Computed values

formula & symmetry & system & expt. & theory & calculated minimum direct band gap [eV] \\
\hline
tetragonal Sn$_2$GeSiO$_8$ & I-4 & - & - & HSE06@PBE & 3.414 \\
Cs2CdPbBr6 & Fm-3m & -1% biaxial strain in the (001) plane & - & HSE06 & 3.507 \\
chalcopyrite MgSiP2 & I-42d & -1.5% biaxial strain in the (001) plane & unstrained MgSiP2 (chalcopyrite, I-42d): band gap 2.34 eV (UV-vis-NIR transmittance) & HSE06@PBE & 2.182 \\
Y2CdSe4 & P3m1 & at 0.5 GPa & - & B3LYP & 1.651 \\